DFT results

We ran LDA on La2InGa3Al4 (Amm2) and found that its E_f is -0.45 eV atom⁻¹.

We ran PBEsol on ScAlIn (F-43m) (remark: without LO-TO splitting) and found that its ω_max(Γ) is 303 cm⁻¹.

We ran r2SCAN+D3(BJ) on Si3GeS4Se4 (Imm2) and found that its D_calc is 3.317 g/cc, its mean nearest-neighbor separation is 2.192 angstrom, its cell parameter a is 7.065 angstrom, its unit cell dimension b is 8.476 angstrom, its lattice constant c is 10.05 angstrom and its avg. distance from Si to its 4 NNs is 2.212 angstrom.

When La2Rh (R-3m) is calculated with vdW-DF3-opt2, the volume per atom is 30.6 Å³/atom.

We ran PET-OMat-S (machine-learned potential) on K2Li2SeTe (P4mm) (uniaxial strain ε = -2.4% along [110]) and found that its volume per atom is 27.3 Å³/atom.

We ran r2SCAN on SiO2 (I-42d) and found that its volume per atom is 14.9 Å³/atom. Experiment gives SiO2 (P3121) a volume of 12.62 Å³/atom (diffraction).

We ran WC on Ge3Sn (P3m1) and found that its volume per atom is 25.7 Å³/atom.

When GeSi3 (P3m1) (at p = 4 GPa) is calculated with PET-MAD-S 1.6 (machine-learned potential), the volume per atom is 19.9 Å³/atom.